Simulation summary

Compound  Space group  Case  lab value  Theory  Result
InGaO<sub>3</sub>  Cm, #8  +1.6% uniaxial strain along [001]  -  DFT (PBEsol)  lattice constant a 12.07 Å; lattice constant b 3.172 Å; lattice constant c 6.526 Å; density 6.447 g/cm³; mean distance to the nearest neighbour 1.958 Å; shortest distance from O to its first shell of neighbours 1.868 Å
LaIn<sub>2</sub>Sn  P4/mmm, #123  +0.5% biaxial strain in the (110) plane  -  DFT (PBE)  lattice constant a 4.735 Å; lattice constant c 4.966 Å; density 7.268 g/cm³; mean distance to the nearest neighbour 3.333 Å; shortest distance from La to its first shell of neighbours 3.333 Å; longest distance from La to its first shell of neighbours 3.431 Å
CsNaCl₂  R-3m, #166  (0001) plane strained biaxially by +3%  -  DFT (PBE)  lattice constant a 4.577 Å; lattice constant c 22.19 Å; density 2.807 g/cm³; mean distance to the nearest neighbour 3.133 Å; shortest distance from Cl to its first shell of neighbours 3.026 Å; longest distance from Cl to its first shell of neighbours 3.026 Å
SnGe<sub>2</sub>Se<sub>3</sub>  Cm, #8  -  -  DFT (PBE)  lattice constant a 18.05 Å; lattice constant b 4.066 Å; lattice constant c 4.234 Å; density 5.449 g/cm³; mean distance to the nearest neighbour 2.692 Å; β of the conventional cell 100.9 °
GaBP<sub>2</sub>  R3m, #160  +2% biaxial strain in the (0001) plane  -  DFT (PBE)  lattice constant a 3.616 Å; lattice constant c 17.62 Å; density 3.557 g/cm³; mean distance to the nearest neighbour 2.098 Å; shortest distance from Ga to its first shell of neighbours 2.289 Å; longest distance from Ga to its first shell of neighbours 2.363 Å
Zr<sub>5</sub>CN<sub>4</sub>  R-3m, #166  +1.6% biaxial strain in the (10-10) plane  -  DFT (PBEsol)  lattice constant a 3.224 Å; lattice constant c 40.20 Å; density 7.119 g/cm³; mean distance to the nearest neighbour 2.280 Å; shortest distance from C to its first shell of neighbours 2.289 Å; longest distance from C to its first shell of neighbours 2.309 Å
monoclinic Fe3Se4  C2/m  spins ferromagnetic  Fe3Se4 (C2/m): b = 3.54 Å (diffraction, on the paper's own axes); Fe3Se4 (monoclinic, pseudo NiAs type, C2/m): density = 6.52 g/cm³ (powder, 293 K, X-ray density from cell, neutron diffraction)  DFT (PBE)  lattice constant a 12.31 Å; lattice constant b 3.420 Å; lattice constant c 6.092 Å; density 7.009 g/cm³; mean distance to the nearest neighbour 2.393 Å; β of the conventional cell 116.7 °
Ti<sub>3</sub>CrMo<sub>2</sub>N<sub>6</sub>  P-6, #174  -0.75% biaxial strain in the (0001) plane  -  DFT (PBEsol)  lattice constant a 4.962 Å; lattice constant c 5.552 Å; density 6.613 g/cm³; mean distance to the nearest neighbour 1.978 Å; shortest distance from Cr to its first shell of neighbours 2.028 Å; longest distance from Cr to its first shell of neighbours 2.028 Å
W3Mo2  Fmmm  -1% biaxial strain in the (001) plane  -  DFT (PBEsol)  lattice constant a 3.114 Å; lattice constant b 4.407 Å; lattice constant c 22.45 Å; density 16.03 g/cm³; mean distance to the nearest neighbour 2.698 Å; shortest distance from Mo to its first shell of neighbours 2.698 Å
InGaAl₂AsSb₃  Pm  [010] axis strained uniaxially by +1%  -  DFT (r2SCAN)  lattice constant a 7.110 Å; lattice constant b 4.365 Å; lattice constant c 7.489 Å; density 4.850 g/cm³; mean distance to the nearest neighbour 2.603 Å; shortest distance from As to its first shell of neighbours 2.508 Å
B2 CsBr  -  -  a = 4.286 Å (CsCl type, 298 K), density = 4.44 g/cm³ (Tl-activated scintillator)  DFT (r2SCAN)  lattice constant a 4.325 Å; density 4.367 g/cm³; mean distance to the nearest neighbour 3.746 Å
HfNb<sub>2</sub>N<sub>3</sub>  P4/mmm, #123  at 6 GPa  -  DFT (r2SCAN)  lattice constant a 3.120 Å; lattice constant c 13.31 Å; density 10.41 g/cm³; mean distance to the nearest neighbour 2.185 Å; shortest distance from Hf to its first shell of neighbours 2.193 Å; longest distance from Hf to its first shell of neighbours 2.225 Å
CuInTe<sub>2</sub>  -  sheet  -  DFT (PBE)  lattice constant a 4.325 Å; mean distance to the nearest neighbour 2.811 Å; height between the outermost atoms 3.592 Å
Pb<sub>7</sub>GeO<sub>8</sub>  Cm, #8  -  -  rev-vdW-DF2  lattice constant a 5.095 Å; lattice constant b 4.932 Å; lattice constant c 23.65 Å; density 9.228 g/cm³; mean distance to the nearest neighbour 2.189 Å; β of the conventional cell 90.53 °
MgGe2ZrO5  P3m1  +0.75% biaxial strain in the (0001) plane  -  r²SCAN+rVV10  lattice constant a 3.230 Å; lattice constant c 15.13 Å; density 4.139 g/cm³; mean distance to the nearest neighbour 2.027 Å; shortest distance from Ge to its first shell of neighbours 2.051 Å; longest distance from Ge to its first shell of neighbours 2.054 Å
beta-MoSi<sub>2</sub>  P6<sub>2</sub>22, #180  -  a = 4.596, c = 6.55 Å (CrSi2 type, hexagonal, 300 K), density = 6.29 g/cm³ (C40, hexagonal, X-ray)  DFT (PBEsol)  lattice constant a 4.577 Å; lattice constant c 6.569 Å; density 6.359 g/cm³; mean distance to the nearest neighbour 2.552 Å; shortest distance from Mo to another atom 2.563 Å